{"formula": "SnInMn", "sg": "No. 129", "xc": "DFT-r2SCAN", "volume [Å³ per atom]": 22.1}
{"formula": "Rh₃LaGe₂", "sg": "No. 191", "xc": "DFT-r2SCAN", "volume [Å³ per atom]": 17.5}
{"formula": "Sc2V3Si4", "sg": "P21/c", "xc": "DFT-r2SCAN", "net magnetic moment [μB per atom]": 0.00}
{"formula": "Al₅NiY₃", "sg": "No. 189", "xc": "DFT-r2SCAN", "net magnetic moment [μB per atom]": 0.00}
{"formula": "YbAsO₄", "sg": "No. 63", "xc": "DFT-HSE06", "largest atomic moment [μB]": 0.98, "magnetisation [T]": 0.00, "lead of parallel spins over the best other order [meV per magnetic atom]": -7}
{"formula": "VBO3", "sg": "C2/c", "xc": "DFT-PBE", "largest atomic moment [μB]": 1.15, "magnetisation [T]": 0.18, "size of the spin polarisation at Fermi level [%]": 53, "lead of parallel spins over the best other order [meV per magnetic atom]": 1, "lab value": "VBO3 (R-3c): saturation moment per atom 0.362 μB (single crystal, static magnetisation)"}
{"formula": "Be₂ZnMg₂Se₅", "sg": "No. 5", "xc": "r2SCANh", "formation energy [eV per atom]": -1.13}
{"formula": "Mn₄LiAsS₃", "sg": "No. 156", "xc": "DFT-r2SCAN", "computed band gap [eV]": 1.22}
{"formula": "hexagonal RbMnCl3", "sg": "P63/mmc", "xc": "r2SCAN+U", "formation energy [eV per atom]": -1.92, "lab value": "formation enthalpy -224.7 kcal/mol (hexagonal, hexagonal BaTiO3 type, 298 K, solution calorimetry)"}
{"formula": "ZnTiB₂O₆", "sg": "No. 148", "case": "compare: mixture", "xc": "DFT-PBEsol", "volume in PBEsol [Å³ per atom]": 9.06, "formation energy in PBEsol [eV per atom]": -2.439}
{"formula": "BeYbO₂", "sg": "No. 122", "xc": "DFT-HSE06", "computed least direct gap [eV]": 3.06}
{"formula": "V₃Ba₂Cs₂F₁₂", "sg": "No. 147", "xc": "r2SCAN+rVV10", "largest atomic moment [μB]": 2.17, "magnetisation [T]": 0.00, "lead of parallel spins over the best other order [meV per magnetic atom]": -109}
{"formula": "KMnF4", "sg": "P21/c", "xc": "r2SCAN+U", "density [g/cm³]": 3.18, "energy above competing phases [meV/atom]": 9}
{"formula": "Mn₂CoF₆", "sg": "No. 71", "xc": "r2SCAN+U", "volume [Å³ per atom]": 11.1}
{"formula": "KGe₂Te₂", "sg": "No. 164", "xc": "r2SCAN+rVV10", "volume [Å³ per atom]": 32.7}
{"formula": "WTi₆B₂", "sg": "No. 65", "xc": "DFT-r2SCAN", "volume [Å³ per atom]": 14.1}